PdBiO2Cl (I4mm) by r2SCAN+rVV10 -> volume 16.4 Å³/atom
CaLu3ON3 (P4/mmm) by r²SCAN -> volume 13.4 Å³/atom
Rh3CeC (Pm-3m) by r²SCAN -> volume 14.8 Å³/atom
UCa3O6 (P21/c) by r²SCAN -> volume 14.1 Å³/atom [expt.: UCa3O6 (P21): volume 14.16 Å³/atom (diffraction)]